Calculated properties

1. Sc$_{2}$CuAl (P4/mmm): PET-OMat-S (machine-learned potential) volume 18 Å3/atom
2. Ga$_{6}$AlAsSb$_{6}$ (Imm2): DFT-PBEsol volume 28 Å3/atom
3. Ti$_{5}$Cd (P2/m): PET-OMat-S (machine-learned potential) volume 18 Å3/atom
4. orthorhombic silicon disulfide (Ibam): DFT (LDA) (remark: doubtful: it relaxed to a cell whose proportions differ from the given one's by over 8%) volume 22 Å3/atom [experiment: volume 24.65 Å³/atom (diffraction)]
5. CsYCdBr$_{6}$ (P312): DFT-r2SCAN volume 41 Å3/atom
6. SrIn$_{2}$I$_{4}$ (C2/m), at 4 gigapascals: AM05 volume 33 Å3/atom
7. LaIr$_{2}$B$_{2}$ (Fddd): TM volume 15 Å3/atom
8. Al$_{7}$As$_{2}$Sb$_{5}$ (R3m), uniaxial strain ε = +1% along [11$\bar{2}$0]: DFT-HSE06 volume 28 Å3/atom